DFT-PBE predicts that In2ZnO4 in R3m has a ΔE_f of -1.47 eV/atom. DFT-PBEsol predicts that HgCdOSe in P3m1, trigonal (with the lattice vectors of HgZnOSe) has a near-Fermi-level density of states (DOS, window half-width ≈ 0.2 eV) of 0.268 states/eV per atom and an average Fermi velocity of 2.696 10⁵ m/s. In the lab, Cu (Fm-3m) shows a = 3.61 Å (fcc, 298 K) and a density of 8.9 g/cm³ (fcc, 298 K). DFT-PBE predicts that Cu in Fm-3m has a lattice constant a of 3.635 Å, a mass density of 8.791 g/cm3 and an average nearest-neighbor distance of 2.570 Å. When unstrained GaBO3 (R-3c) is measured, a = 4.566, c = 14.176 Å (100 K, diffraction). DFT-PBE gives calcite-type gallium borate in R-3c, rhombohedral (-1.5% (0001) biaxial strain) a lattice constant a of 4.563 Å, a unit-cell parameter c of 14.60 Å, a mass density of 4.866 g/cm3, an average nearest-neighbor distance of 1.505 Å, a smallest first-neighbour distance of boron of 1.380 Å and a distance from boron to the furthest atom in its first coordination sphere of 1.380 Å. DFT-PBE predicts that a 2D form of germanium monosulfide (GeS) (remark: doubtful: it relaxed to a cell whose proportions differ from the given one's by over 8%) has a harmonic mean of the directional hole effective masses of 0.373 m_e. DFT-PBEsol predicts that a sheet of In2PBr (+2.4% biaxial strain in its plane) has an energy relative to the unstrained structure of 7.710 meV/atom and an avg. in-plane σ_2D (tension > 0) of 1.903 N/m. LAK predicts that Ba3SnTi2O9 in P4/mmm, tetragonal (remark: doubtful: it includes the strain energy of another functional's geometry) has a ΔE_f of -3.12 eV/atom. DFT-PBE predicts that CdZnS2 in P3m1 (+1.5% uniaxial strain along [1-100]) has an electron effective mass m* of 0.14 m_e. DFT-PBE gives Si2CGe in P3m1, trigonal (+1.5% shear deformation between [11-20] and [1-100]) a near-Fermi-level density of states (DOS, window half-width ≈ 0.4 eV) of 0.189 states/eV per atom, an energy relative to the unstrained structure of 0.379 meV/atom and a shearing stress of 0.621 GPa. DFT-r2SCAN gives BaMgGe in F-43m, cubic a theoretical VBM–CBM gap of 0.32 eV. MACE-MPA-0 (machine-learned potential) gives RuMn3O8 in Pm, monoclinic (+1.6% strain applied along the [100] axis) (remark: not the ground state) an energy relative to the unstrained structure of 0.535 meV/atom and a longitudinal stress in uniaxial tension (+) or compression (−) of 0.981 GPa. MACE-MPA-0 (machine-learned potential) predicts that BaYLi2O5 in P4/mmm, tetragonal (remark: doubtful: it relaxed to a cell whose proportions differ from the given one's by over 8%; without LO-TO splitting) has a top zone-centre optical mode of 506 cm⁻¹. PBE+D3(BJ) gives LiBiSbCl in R3m, rhombohedral (P = 1 GPa) a harmonic mean of the directional hole effective masses of 0.179 m_e. MACE-MPA-0 (machine-learned potential) gives Ni4Si3Ge in Pm, monoclinic a minimum optical phonon frequency ω_min at the Γ point (imaginary modes negative) of 132.0 cm⁻¹. MACE-MPA-0+D3(BJ) (machine-learned potential) predicts that SrPbZr2O6 in Pmm2, orthorhombic (-1.2% strain applied along the [010] axis) has an atomic volume of 14.7 Å^3/atom. When unstrained LuN (Fm-3m) is measured, the smallest direct gap is 1.6 eV (optical interband edge). DFT-r2SCAN predicts that rock-salt lutetium nitride (+0.8% (001) biaxial strain) (remark: doubtful: the gap is so narrow that the bands may be crossed or inverted) has a theoretical min. direct gap of 0.852 eV.